Calculated properties

With PET-MAD-S 1.6 (machine-learned potential), we obtain for RuCuAl₂ intermetallic (No. 65) a bulk modulus of 158 GPa.

Calculations on ordered Ga₀.₆₂₅Al₀.₃₇₅Te (No. 156) with PET-MAD-S 1.6+D3(BJ) (machine-learned potential) yield a bulk modulus of 25 GPa.

Calculations on GaInSbAs (No. 24) with DFT-PBE yield a bulk modulus of 46 GPa.

In experiments on TaN (P-6m2), the bulk modulus is 351 GPa (powder, in situ high-pressure X-ray diffraction). Calculations on tantalum nitride (TaN) (No. 187) (cell parameters taken from WN) with PET-MAD-S 1.6 (machine-learned potential) yield a bulk modulus of 351 GPa.

With DFT-PBE, we obtain for Zr₃Al intermetallic (No. 221) a bulk modulus of 100 GPa.

With PET-OMat-S (machine-learned potential), we obtain for gallium aluminum arsenide (Ga₂AlAs₃) (No. 9) a bulk modulus of 62 GPa.

Measurements on Cu (Fm-3m) find a bulk modulus of 137.1 GPa (300 K, ultrasonic pulse-echo). With DFT-PBE, we obtain for Cu (No. 225) a bulk modulus of 139 GPa.

Calculations on BiSbS₃ (No. 160) with PBE+D3(BJ) yield a bulk modulus of 38 GPa.